DFT results

Compound	Space group	System	Theory	Remark	Result	experimental value
Ni2Ga2Si	C2/m	-	r²SCAN	-	density of states within about 0.4 eV of the Fermi level 0.258 states/eV per atom; highest zone-centre vibration of the computed cell 379.0 cm⁻¹	-
SrLa2InN	P4/mmm	-	HSE	-	volume 27.7 Å³/atom	-
Ag3TaS3Se	R3m	-	DFT-LDA	-	calculated smallest direct gap 2.228 eV	-
TiVGe4	F222	-	DFT-LDA	-	density of states within about 0.2 eV of the Fermi level 0.432 states/eV per atom	-
InGaAl2P4	Cm	under biaxial strain of -3% in the (001) plane	GFN1-xTB (tight binding)	-	energy relative to the unstrained cell 15.66 meV/atom; mean in-plane stress, positive in tension -3.771 GPa	-
CuGePSe	R3m	-	WC	-	calculated band gap 0.00 eV	-
LaAuGa6	P4/mmm	-	PET-OMAD-S (machine-learned potential)	without LO-TO splitting	top optical phonon 247 cm-1	-
CoBa2I6	C2/m	-	r²SCAN	-	hole mass (harmonic mean over directions) 1.449 m_e; largest spin moment on one atom 2.564 μB	-
Zr6Ti4CuAg	I4/mmm	-	PET-MAD-S 1.6 (machine-learned potential)	-	energy of formation 0.01 eV/atom	-
Ba2LaNbO6	I4/m	-	MACE-MPA-0 (machine-learned potential)	-	volume 16.7 Å³/atom	Ba2LaNbO6 (C2/m): volume = 16.10 Å³/atom (diffraction)
ScPtPd2	P4/mmm	at 10 GPa	HSE12	-	calculated band gap 0.00 eV	-
Mn4S3Se	Cm	in the Cd4S3Se lattice	r²SCAN	-	largest spin moment on one atom 4.594 μB	-
Cs2HgIBr3	Immm	-	GGA-PBEsol	-	transverse speed of sound in a polycrystal 0.993 km/s; elastic Debye temperature 96.25 K	-
MgZn4Se4Te	Cm	-	DFT-LDA	-	hole mass (harmonic mean over directions) 0.249 m_e	-
Zr3Sn	Pmmn	-	optB86b-vdW	-	density of states within about 0.2 eV of the Fermi level 0.866 states/eV per atom	-
Ti2Si	P63/mmc	-	PET-OMat-S (machine-learned potential)	-	energy of formation -0.63 eV/atom	-